At the r2SCAN+rVV10 level, In2Te5 (space group I4/m, tetragonal) (at 300 K) shows a lattice thermal conductivity (κ_l) along [100] of 2.2 W/m-K, a lattice thermal conductivity along the b axis of 2.2 W/m-K and a lattice part of the thermal conductivity along c of 3.1 W/m-K. Measurements on In2Te5 (C2/c) find a thermal conductivity of 0.916 W/(m K) (in the basal plane, 300 K, less the electrons' part, PPMS two-probe thermal transport) and a thermal conductivity of 0.411 W/(m K) (along c, 300 K, less the electrons' part, PPMS two-probe thermal transport).
According to r²SCAN, Ca2TeO5 (space group C2/c) (at 300 K) has a κ_lat of 4.9 W/m-K, a lattice thermal conductivity κ_pure of isotopically pure material of 5.0 W/m-K, a lattice thermal conductivity at a grain size of 100 nm of 3.7 W/m-K, a lattice thermal diffusivity of 2.1 mm²/s, a C_V per unit volume of 2.39 MJ/(m³ K) and an anharmonic phonon linewidth as a percentage of phonon frequency (weighted by heat capacity) of 2.5.
At the r2SCAN+rVV10 level, Cd4SeS3 (space group R3m, rhombohedral) (at 300 K) shows a lattice thermal conductivity (κ_l) along [100] of 6.3 W/m-K, a lattice thermal conductivity along the b axis of 6.3 W/m-K and a lattice part of the thermal conductivity along c of 5.5 W/m-K.
At the r2SCAN+rVV10 level, defect chalcopyrite CdAl2Se4 (at 600 K) shows a κ_lat of 2.2 W/m-K, a lattice thermal conductivity κ_pure of isotopically pure material of 2.2 W/m-K, a lattice thermal conductivity at a grain size of 100 nm of 1.4 W/m-K, a lattice thermal diffusivity of 1.4 mm²/s, a C_V per unit volume of 1.58 MJ/(m³ K) and an anharmonic phonon linewidth as a percentage of phonon frequency (weighted by heat capacity) of 2.4.
According to r2SCAN+rVV10, Cs2La2CeS6 (space group C2/m, monoclinic) (at 600 K) has a lattice thermal conductivity (κ_l) along [100] of 1.3 W/m-K, a lattice thermal conductivity along the b axis of 1.2 W/m-K and a lattice part of the thermal conductivity along c of 0.72 W/m-K.
According to r²SCAN, Ba3CuPtO6 (space group C2/c, monoclinic) (at 300 K) has a κ_lat of 4.7 W/m-K, a lattice thermal conductivity κ_pure of isotopically pure material of 4.7 W/m-K, a lattice thermal conductivity at a grain size of 100 nm of 3.3 W/m-K, a lattice thermal diffusivity of 2.1 mm²/s, a C_V per unit volume of 2.22 MJ/(m³ K) and an anharmonic phonon linewidth as a percentage of phonon frequency (weighted by heat capacity) of 1.7.
At the r²SCAN level, ScAsO3 (space group C2/c) (at 600 K) shows a κ_lat of 2.8 W/m-K, a lattice thermal conductivity κ_pure of isotopically pure material of 2.8 W/m-K, a lattice thermal conductivity at a grain size of 100 nm of 2.3 W/m-K, a lattice thermal diffusivity of 1.0 mm²/s, a C_V per unit volume of 2.81 MJ/(m³ K) and an anharmonic phonon linewidth as a percentage of phonon frequency (weighted by heat capacity) of 4.1.
At the r2SCAN+rVV10 level, CmHBr2 (space group P63/mmc, hexagonal) (at 300 K) shows a κ_lat of 8.1 W/m-K, a lattice thermal conductivity κ_pure of isotopically pure material of 8.2 W/m-K, a lattice thermal conductivity at a grain size of 100 nm of 5.1 W/m-K, a lattice thermal diffusivity of 5.8 mm²/s, a C_V per unit volume of 1.39 MJ/(m³ K) and an anharmonic phonon linewidth as a percentage of phonon frequency (weighted by heat capacity) of 1.1.
At the r2SCAN+rVV10 level, CsPt2Se3 (space group R-3m, rhombohedral) (at 600 K) shows a κ_lat of 1.2 W/m-K, a lattice thermal conductivity κ_pure of isotopically pure material of 1.2 W/m-K, a lattice thermal conductivity at a grain size of 100 nm of 1.0 W/m-K, a lattice thermal diffusivity of 0.84 mm²/s, a C_V per unit volume of 1.47 MJ/(m³ K) and an anharmonic phonon linewidth as a percentage of phonon frequency (weighted by heat capacity) of 2.0.
At the r²SCAN level, Gd3AlVS7 (space group P63, hexagonal) (at 300 K) shows a lattice thermal conductivity (κ_l) along [100] of 1.5 W/m-K, a lattice thermal conductivity along the b axis of 1.5 W/m-K and a lattice part of the thermal conductivity along c of 2.8 W/m-K.
At the r²SCAN level, Ba3MoO6 (space group R-3, rhombohedral) (at 300 K) shows a κ_lat of 2.6 W/m-K, a lattice thermal conductivity κ_pure of isotopically pure material of 2.6 W/m-K, a lattice thermal conductivity at a grain size of 100 nm of 1.8 W/m-K, a lattice thermal diffusivity of 1.4 mm²/s, a C_V per unit volume of 1.89 MJ/(m³ K) and an anharmonic phonon linewidth as a percentage of phonon frequency (weighted by heat capacity) of 3.8.
At the r²SCAN level, Rb2PbO3 (space group Cmc21, orthorhombic) (at 300 K) shows a lattice thermal conductivity (κ_l) along [100] of 0.91 W/m-K, a lattice thermal conductivity along the b axis of 0.88 W/m-K and a lattice part of the thermal conductivity along c of 1.7 W/m-K.
At the r2SCAN+rVV10 level, YPSe3S (space group P-1, triclinic) (at 300 K) shows a κ_lat of 1.8 W/m-K, a lattice thermal conductivity κ_pure of isotopically pure material of 1.9 W/m-K, a lattice thermal conductivity at a grain size of 100 nm of 1.3 W/m-K, a lattice thermal diffusivity of 1.3 mm²/s, a C_V per unit volume of 1.45 MJ/(m³ K) and an anharmonic phonon linewidth as a percentage of phonon frequency (weighted by heat capacity) of 1.5.
According to r2SCAN+U, double perovskite La2CoTiO6 (at 300 K) has a κ_lat of 3.9 W/m-K, a lattice thermal conductivity κ_pure of isotopically pure material of 3.9 W/m-K, a lattice thermal conductivity at a grain size of 100 nm of 2.6 W/m-K, a lattice thermal diffusivity of 1.4 mm²/s, a C_V per unit volume of 2.72 MJ/(m³ K) and an anharmonic phonon linewidth as a percentage of phonon frequency (weighted by heat capacity) of 3.1.
According to r2SCAN+U, NiV(PO4)2 (space group P21/m) (at 300 K) has a lattice thermal conductivity (κ_l) along [100] of 12 W/m-K, a lattice thermal conductivity along the b axis of 9.2 W/m-K and a lattice part of the thermal conductivity along c of 9.7 W/m-K.
At the r²SCAN level, CaMg4S5 (space group C2/m, monoclinic) (at 600 K) shows a lattice thermal conductivity (κ_l) along [100] of 3.0 W/m-K, a lattice thermal conductivity along the b axis of 3.4 W/m-K and a lattice part of the thermal conductivity along c of 2.9 W/m-K.
According to r²SCAN, TlCr3S5 (space group C2/m, monoclinic) (at 600 K) has a κ_lat of 1.5 W/m-K, a lattice thermal conductivity κ_pure of isotopically pure material of 1.5 W/m-K, a lattice thermal conductivity at a grain size of 100 nm of 1.5 W/m-K, a lattice thermal diffusivity of 0.73 mm²/s, a C_V per unit volume of 2.10 MJ/(m³ K) and an anharmonic phonon linewidth as a percentage of phonon frequency (weighted by heat capacity) of 6.0.
According to r2SCAN+rVV10, ZnSnSbAs (space group Cc, monoclinic) (at 600 K) has a κ_lat of 5.4 W/m-K, a lattice thermal conductivity κ_pure of isotopically pure material of 5.5 W/m-K, a lattice thermal conductivity at a grain size of 100 nm of 2.8 W/m-K, a lattice thermal diffusivity of 3.7 mm²/s, a C_V per unit volume of 1.47 MJ/(m³ K) and an anharmonic phonon linewidth as a percentage of phonon frequency (weighted by heat capacity) of 2.5.
According to r2SCAN+U, MnPO4 (space group C2/c, monoclinic) (at 600 K) has a lattice thermal conductivity (κ_l) along [100] of 5.1 W/m-K, a lattice thermal conductivity along the b axis of 5.0 W/m-K and a lattice part of the thermal conductivity along c of 3.4 W/m-K.
According to r²SCAN, langasite-type Ba3Ga2Ge4O14 (at 600 K) has a κ_lat of 2.2 W/m-K, a lattice thermal conductivity κ_pure of isotopically pure material of 2.3 W/m-K, a lattice thermal conductivity at a grain size of 100 nm of 1.8 W/m-K, a lattice thermal diffusivity of 0.82 mm²/s, a C_V per unit volume of 2.72 MJ/(m³ K) and an anharmonic phonon linewidth as a percentage of phonon frequency (weighted by heat capacity) of 4.1.
According to r2SCAN+rVV10, Cu2MoSe4 (space group I-42m) (at 300 K) has a κ_lat of 4.9 W/m-K, a lattice thermal conductivity κ_pure of isotopically pure material of 5.1 W/m-K, a lattice thermal conductivity at a grain size of 100 nm of 3.2 W/m-K, a lattice thermal diffusivity of 3.0 mm²/s, a C_V per unit volume of 1.67 MJ/(m³ K) and an anharmonic phonon linewidth as a percentage of phonon frequency (weighted by heat capacity) of 1.1.
At the r²SCAN level, arsenopyrite (FeAsS) (at 300 K) shows a κ_lat of 30 W/m-K, a lattice thermal conductivity κ_pure of isotopically pure material of 31 W/m-K, a lattice thermal conductivity at a grain size of 100 nm of 15 W/m-K, a lattice thermal diffusivity of 12 mm²/s, a C_V per unit volume of 2.48 MJ/(m³ K) and an anharmonic phonon linewidth as a percentage of phonon frequency (weighted by heat capacity) of 0.25.
According to r²SCAN, ZnScRhO4 (space group Imma, orthorhombic) (at 300 K) has a κ_lat of 25 W/m-K, a lattice thermal conductivity κ_pure of isotopically pure material of 25 W/m-K, a lattice thermal conductivity at a grain size of 100 nm of 11 W/m-K, a lattice thermal diffusivity of 8.9 mm²/s, a C_V per unit volume of 2.77 MJ/(m³ K) and an anharmonic phonon linewidth as a percentage of phonon frequency (weighted by heat capacity) of 0.92.
At the r²SCAN level, Zr3Te (space group I-4) (at 600 K) (remark: metallic, and in good metals electrons carry most of the heat; the lattice part leaves out scattering by electrons, so may be too high) shows a κ_lat of 1.7 W/m-K, a lattice thermal conductivity κ_pure of isotopically pure material of 1.7 W/m-K, a lattice thermal conductivity at a grain size of 100 nm of 1.3 W/m-K, a lattice thermal diffusivity of 0.94 mm²/s, a C_V per unit volume of 1.78 MJ/(m³ K) and an anharmonic phonon linewidth as a percentage of phonon frequency (weighted by heat capacity) of 1.7.